DFT results

ZrGeO4 (space group Cmmm), (100) surface, 6.5 Å film | GGA-PBE | electron affinity (EA): 6.06 eV
LiInO2 (space group I41/amd), (110) surface, 9.2 Å film | r2SCAN meta-GGA | electron affinity (EA): 3.55 eV
monoclinic GaAlO3 (space group C2/m), (001) surface, 22.2 Å film | HSE06@PBE | electron affinity (EA): 4.26 eV
TlSe (space group I4/mcm), (101) surface, 10.3 Å film | GGA-PBEsol | electron affinity (EA): 4.41 eV
zinc-blende InAs (space group F-43m), (110) surface, 12.9 Å film | GGA-PBE | electron affinity (EA): 4.22 eV; vs expt.: electron affinity 4.9 eV (single crystal, (110) face, photoelectric threshold minus gap)
GeSSe (space group P3m1), sheet, 1L | r2SCAN+D3(BJ) (remark: doubtful) | electron affinity (EA): 5.53 eV
CsLi2Cl3 (space group Cmcm), (110) face, d_slab = 7.3 Å | GGA-PBEsol | electron affinity (EA): 1.54 eV
hexagonal GdH3O3, (0001) face, d_slab = 9.1 Å | GGA-PBE | electron affinity (EA): 1.94 eV
CdCl2 (space group Pnnm), (001) surface, 5.8 Å film | DFT-LDA | electron affinity (EA): 5.23 eV
In3As2Sb (space group Imm2), (100) surface, 4.5 Å film | GGA-PBE | electron affinity (EA): 3.69 eV
SiSn (space group P63mc), (11-20) surface, 6.3 Å film, hydrogen-capped | MS2 | electron affinity (EA): 2.96 eV
magnesium metagermanate ilmenite, (0001) face, d_slab = 13.9 Å | r2SCAN meta-GGA | electron affinity (EA): 1.22 eV
trigonal potassium germanium fluoride, (10-10) face, d_slab = 19.5 Å | DFT-LDA | electron affinity (EA): 1.87 eV
red copper oxide (space group Pn-3m), (111) face, d_slab = 10.0 Å | PBEsol+D3(BJ) | electron affinity (EA): 4.41 eV; vs expt.: Cu2O (cuprite, Pn-3m): electron affinity 3.1 eV (300 K, approximate value)
WZ indium monophosphide, (10-10) face, d_slab = 14.6 Å | DFT-LDA | electron affinity (EA): 4.26 eV; vs expt.: InP (zincblende, F-43m): electron affinity 4.38 eV
Na2ClF (space group P4/mmm), (110) surface, 5.3 Å film | GGA-PBE | electron affinity (EA): 1.81 eV